Calculated properties

[PET-OMat-S+D3(BJ) (machine-learned potential)] CsK2ScV2O8 in P-3m1: volume = 16.3 Å³ per atom
[DFT-PBEsol] Co7Fe in P-6m2, (0001) in-plane biaxial strain of +1.6%: volume = 10.7 Å³ per atom
[PET-OMat-S (machine-learned potential)] CuAgCo in P3m1: volume = 13.6 Å³ per atom
[DFT-PBEsol] PtGe3Se3Te in P4/mmm: volume = 20.9 Å³ per atom
[DFT-PBE] Fe5Pt in Cmmm: volume = 12.6 Å³ per atom
[Stillinger-Weber (force field)] hexagonal ZnS, +1% [0001] uniaxial strain: volume = 19.8 Å³ per atom [lab value: unstrained ZnS (P63mc): volume = 19.81 Å³/atom (diffraction)]
[DFT (r2SCAN)] ordered Si0.5Sn0.5 in Iba2: volume = 24.7 Å³ per atom
[PET-MAD-S 1.6+D3(BJ) (machine-learned potential)] PbGeSi4N8 in F-43m: volume = 9.4 Å³ per atom
[PBE+D3(BJ)] MgCdZnO3 in P3m1: volume = 11.0 Å³ per atom
[PET-OMAD-S (machine-learned potential)] ZnLiCsF4 in P4/mmm, pressurized to 2 GPa: volume = 15.4 Å³ per atom
[MACE-MPA-0 (machine-learned potential)] CSi7 in Amm2, +1.2% biaxial strain in the (100) plane: volume = 18.0 Å³ per atom
[DFT-PBEsol] Zr10Ge7 in P-31m: volume = 19.0 Å³ per atom
[DFT-PBEsol] Ga3P2As in Cm, Cm atomic arrangement: volume = 20.9 Å³ per atom
[r2SCAN+D3(BJ)] SnGeSSe3 in P3m1, -1% [1-100] uniaxial strain: volume = 23.7 Å³ per atom
[DFT-PBEsol] Pb2Cs2Cl3Br3 in P-4m2: volume = 38.1 Å³ per atom
[MACE-MPA-0 (machine-learned potential)] AlBN2 in P3m1, (0001) in-plane biaxial strain of -1.2%: volume = 8.1 Å³ per atom